Simulation summary

Crystal & Space group & Case & Functional & Result & experiment \\
\hline
rutile tungsten dioxide & #136 & under 1.5 GPa & PET-MAD-S 1.6 (machine-learned potential) & volume 10.9 Å³ per atom & WO2 (P21/c) at ambient pressure: volume = 11.09 Å³/atom (diffraction) \\
orthorhombic Cu$_{2}$Au$_{3}$Sn & #65 & - & DFT-HSE06 & bulk modulus 118 GPa & - \\
AgCuIn2 & P-6m2 & - & DFT-PBEsol & density of states within about 0.2 eV of the Fermi level 0.326 states/eV per atom & - \\
SnGeS4 & P-42c & - & MACE-MPA-0 (machine-learned potential) & volume 26.6 Å³ per atom & - \\